Calculated properties

LDA run on InGa2Al3Sb6 (P3m1, no. 156), -1% equibiaxial strain in (11-20) finished: average volume per atom = 28.6 Å³ per atom
WC run on VPdPt2 (P4/mmm) (remark: doubtful: it includes the strain energy of another functional's geometry) finished: ΔH_mix relative to VPt3 (Pm-3m) and VPd3 (Pm-3m) = -17.28 meV atom⁻¹
r²SCAN run on Na2TaNb5O16 (P1) finished: static k value = 25.1
rVV10 run on Mo2O2BrCl7 (P1) finished: bulk elastic modulus = 17 GPa
LDA run on Cd2ICl3 (Cm) finished: computed direct band gap = 2.039 eV
HSE03 run on Y3Co2Ga (P4/mmm) finished: computed band gap = 0.00 eV
PBEsol run on Ta2V3 (Fmmm, no. 69) finished: computed band gap = 0.00 eV
r²SCAN run on AuAg (R-3m, no. 166) finished: average volume per atom = 17.4 Å³ per atom
r²SCAN run on AuIn (I4_1/amd, no. 141) finished: average volume per atom = 20.3 Å³ per atom
PBEsol run on lead hafnate (R3m, no. 160) finished: computed band gap = 2.94 eV; vs experimental value: PbHfO3 (perovskite, Pbam): band gap 3.4 eV (optical measurement)
PET-MAD-S 1.6+D3(BJ) (machine-learned potential) run on Cd3Zn3SeTe5 (P3m1), +3% uniaxial strain along [0001], other dimensions held finished: strain energy = 7.285 meV atom⁻¹, uniaxial stress (tension positive) = 2.534 GPa
r²SCAN run on stannite-type CZTS, under uniaxial strain of +1.5% in the [100] direction finished: strain energy = 0.740 meV atom⁻¹, uniaxial stress (tension positive) = 0.807 GPa
PBEsol run on RbScHgBr6 (P312, no. 149) finished: lowest zone-centre optic mode frequency (negative when imaginary) = 23.25 cm⁻¹, relative permittivity ε_r (electronic contribution, averaged over directions) = 3.682, long-wavelength index of refraction (isotropic average) = 1.919, optical anisotropy Δn (n_e − n_o) = -0.280
LDA run on Cu3Co4Ge2 (P-3m1, no. 164) finished: D(E) averaged from about 0.2 eV below to about 0.2 eV above E_F = 0.891 states/eV per atom, spin polarisation in the vicinity of the Fermi level = -45.92 %, maximum spin magnetic moment on a single atom = 0.733 μB
r²SCAN run on GaAl2BAs4 (R3m, no. 160) finished: electron band mass = 0.11 mₑ
r²SCAN run on yttrium diboride (Cmcm, no. 63) finished: D(E) averaged from about 0.2 eV below to about 0.2 eV above E_F = 0.413 states/eV per atom, isotropically averaged Drude plasma energy = 4.495 eV, orientation-averaged ρλ product = 13.38 10⁻¹⁶ Ω m²